Calculated properties

When ScIn2N3 (space group Imm2, orthorhombic) is calculated with vdW-DF-C09, the energy of formation is -0.83 eV per atom.
We ran PET-OMat-S (machine-learned potential) on rutile TaO2 (remark: without LO-TO splitting) and found that its top optical phonon is 674 cm⁻¹.
We ran DFT (PBEsol) on K2InBiCl6 (space group R3, rhombohedral) and found that its hole mass (harmonic mean over directions) is 0.403 m_e, its shear modulus (Hill average) is 5.15 GPa, its Young's modulus (Hill average) is 14.09 GPa, its elastic constant C11 is 26.68 GPa and its elastic constant C12 is 17.35 GPa.
We ran DFT-LDA on SnPb2O4 (space group P1, triclinic) (under biaxial strain of +3% in the (001) plane) and found that its volume is 17.3 Å³ per atom.
We ran PET-OMat-S (machine-learned potential) on BaMgSe2 (space group Cmcm) (on the lattice of BaMgS2) (remark: without LO-TO splitting) and found that its top optical phonon is 357 cm⁻¹.
We ran PET-OMat-S (machine-learned potential) on Mo2Ru3Cu2Rh (space group Amm2, orthorhombic) and found that its energy of formation is 0.06 eV per atom.
When Rh2CuZn3 (space group Cmmm) (on the lattice of Rh2AgZn3) is calculated with r2SCAN meta-GGA, the lowest optical phonon at the zone centre (negative if imaginary) is 63.87 cm⁻¹.
We ran DFT (PBEsol) on CdInPSe (space group R3m, rhombohedral) and found that its elastic constant C13 is 37.86 GPa, its elastic constant C33 is 104.9 GPa, its elastic constant C44 is 19.59 GPa, its Poisson's ratio (Hill average) is 0.326, its longitudinal speed of sound in a polycrystal is 4.143 km/s and its transverse speed of sound in a polycrystal is 2.106 km/s.
We ran WC on AlB2-type MgB2 (space group P6/mmm) and found that its density of states within about 0.2 eV of the Fermi level is 0.233 states/eV per atom and its mean Fermi velocity is 8.446 10⁵ m/s.
When Sr2Ru4Si2AsP (space group Amm2) is calculated with HSE06 hybrid DFT, the energy of formation is -0.89 eV per atom.
When CsVOBr3Cl (space group P1, triclinic) is calculated with DFT (PBEsol), the transverse speed of sound in a polycrystal is 1.008 km/s and the elastic Debye temperature is 107.9 K.
We ran HSE06 hybrid DFT on CdZn2STe2 (space group I-4m2) (+3% uniaxial strain along [001]) (remark: without LO-TO splitting) and found that its top optical phonon is 257 cm⁻¹.
We ran HISS on LaTiNO2 (space group I212121) and found that its volume is 12.0 Å³ per atom.
When TiNiZnIn (space group F-43m, cubic) is calculated with DFT (PBEsol), the energy of formation is -0.23 eV per atom.
We ran r2SCAN meta-GGA on Fe4HfSi3 (space group P4/mmm, tetragonal) (under biaxial strain of -1% in the (001) plane) and found that its strain normal to the (001) plane is 0.756 %.
When Ca2Sb2O7 (space group P-1, triclinic) is calculated with PET-OMat-S (machine-learned potential), the lowest optical phonon at the zone centre (negative if imaginary) is 67.44 cm⁻¹.
We ran r2SCAN+rVV10 on Pd2Si (space group Fm-3m, cubic) and found that its bulk modulus is 181 GPa.
When NiAgIn (space group F-43m) is calculated with PET-OMat-S (machine-learned potential) (remark: without LO-TO splitting), the top optical phonon is 188 cm⁻¹.
When Zn2BiSbO6 (space group R-3, rhombohedral) is calculated with DFT-LDA, the energy of formation is -1.45 eV per atom.
We ran r2SCAN meta-GGA on Sb3Ga2PAs4 (space group Imm2, orthorhombic) and found that its volume is 27.2 Å³ per atom.
We ran r2SCAN meta-GGA on BaAuO2 (space group P63/mmc, hexagonal) (applied [0001]–[11-20] shear of +3.38%) and found that its mean distance to the nearest neighbour is 2.102 Å, its shortest distance from Au to its first shell of neighbours is 1.911 Å and its longest distance from Au to its first shell of neighbours is 1.911 Å.
We ran r2SCAN meta-GGA on NiAs-type MgSe (space group P63/mmc) (-0.75% biaxial strain in the (0001) plane) and found that its lowest optical phonon at the zone centre (negative if imaginary) is 127.6 cm⁻¹, its mean lattice thermal conductivity at 300 K is 5.523 W/(m K), its lattice thermal conductivity across the c axis at 300 K is 4.869 W/(m K), its lattice thermal conductivity along the c axis at 300 K is 6.833 W/(m K) and its mean lattice thermal conductivity at 300 K with a single isotope of each element is 5.730 W/(m K).
We ran PBEsol+DMFT on B2 RhIn and found that its largest lasting moment of a d shell in the paramagnet is 0.088 μB, its largest instantaneous moment of a d shell is 1.142 μB and its mass enhancement of the quasiparticles is 1.139.
We ran SCAN on LaAg2InO4 (space group P-3m1) (remark: doubtful: it includes the strain energy of another functional's geometry) and found that its energy of formation is -1.76 eV per atom.
We ran r2SCAN meta-GGA on MgCuSe2 (space group Cm, monoclinic) and found that its mean distance from the Cu site to its 4 nearest neighbours is 2.387 Å.
We ran r2SCAN+rVV10 on FeVO4 (space group F222, orthorhombic) and found that its density of states within about 0.4 eV of the Fermi level is 0.157 states/eV per atom and its largest spin moment on one atom is 3.797 μB. Measurements on FeVO4 (P-1) find an ordered moment of 4.51 μB (for Fe, the largest of three sites, along the ellipse's major axis, at 2 K, by neutron diffraction).
We ran r2SCAN meta-GGA on PdNiGe (space group P4/nmm) (+1.5% uniaxial strain along [110]) and found that its mean transverse strain is -0.407 %.
When ordered AgGe0.5Sn0.5 (space group P4/mmm, tetragonal) is calculated with DFT (PBEsol) (remark: without LO-TO splitting), the top optical phonon is 138 cm⁻¹.
We ran r2SCAN meta-GGA on W4Rh (space group R-3m, rhombohedral) and found that its calculated band gap is 0.00 eV.
We ran PET-OMAD-S (machine-learned potential) on Sb2O5 (space group Fdd2, orthorhombic) (under biaxial strain of +2% in the (001) plane) and found that its volume is 14.4 Å³ per atom. Experimentally, unstrained Sb2O5 (C2/c) has a volume of 11.37 Å³/atom (diffraction).
When CaO4Br2 (space group Ccce, orthorhombic) is calculated with PBEsol+D3(BJ) (remark: doubtful: it relaxed to a cell whose proportions differ from the given one's by over 8%), the lowest optical phonon at the zone centre (negative if imaginary) is 69.33 cm⁻¹.
When MgHgTe2 (space group P-4m2) (+1% biaxial strain in the (001) plane) is calculated with PET-OMat-S+D3(BJ) (machine-learned potential), the energy relative to the unstrained cell is 0.659 meV/atom and the mean in-plane stress, positive in tension is 0.319 GPa.